r2SCAN meta-GGA run on YW2O6 in Pmc21, (111) surface finished: surface energy = 1.3 J/m2
r2SCAN meta-GGA run on Ge3SiO8 in Immm, (110) surface finished: surface energy = 1.2 J/m2
r²SCAN+rVV10 run on GaAgK₂H₆ in Fm3̄m, No. 225, (210) slab finished: ionization potential = 3.4 eV
r2SCAN meta-GGA run on Sn₂Sr₆N in Fm3̄m, No. 225, (111) slab finished: work function = 3.0 eV
r2SCAN meta-GGA run on Li₃PS₄ in Pna2₁, No. 33 finished: calculated least direct gap = 3.27 eV
r2SCAN meta-GGA run on 2H delafossite AlCuO₂, temperature: 300 finished: lattice thermal conductivity along c at 300 K by the Boltzmann equation in r2SCAN = 79.32 W/(m K) [expt.: AlCuO2 (delafossite, R-3m): thermal conductivity = 3.5 W/(m K) (298 K, bulk material)]
r2SCAN meta-GGA run on Y11Fe12C18 in I-43m (remark: the magnetic order is undecided) finished: magnetic moment = 0.0 μB/atom
r2SCAN meta-GGA run on Ga₂KF₆ in Fm3̄m, No. 225 finished: magnetic moment = 0.0 μB/atom
r2SCAN meta-GGA run on Al₃Zn₂MgSb₃Te₃ in Pmn2₁, No. 31 finished: density = 4.56 g/cm³, cohesive energy = 2.96 eV/atom
strained cells' levels (r²SCAN, without spin-orbit coupling) run on PdO2 in P-3m1, temperature: 300, bands: hse06, carriers: holes, doping: 20 finished: holes' deformation potential = 1.3 eV
a model fitted to full electron-phonon transport (PBEsol, on bands fitted to HSE06's) run on 2H-SiC in P63mc, carriers: both finished: best power factor with electrons, as a mean over directions, by a model fitted to full matrix elements = 79 μW/(cm K²)
PBEsol with the coupling to phonons run on Bi₂Pb₂Pd in P4/nmm, No. 129 finished: Sommerfeld coefficient γ = 10.52 mJ/(mol K²)
r2SCAN meta-GGA run on SiTe₂ in P2₁/c, No. 14 finished: calculated band gap = 1.2 eV
r2SCAN meta-GGA run on ZnCuAgSiTe₄ in Pc, No. 7 finished: density = 5.71 g/cm³, cohesive energy = 2.98 eV/atom
r2SCAN meta-GGA run on scheelite-type WPbO₄ finished: volume = 15 Å³/atom [expt.: volume = 15.28 Å³/atom (diffraction)]
r2SCAN meta-GGA run on YLa₃Si₈ in P6/mmm, No. 191 finished: density = 4.80 g/cm³, energy above competing phases = 56 meV/atom, cohesive energy = 5.07 eV/atom, states at Fermi level = 0.69 per eV per atom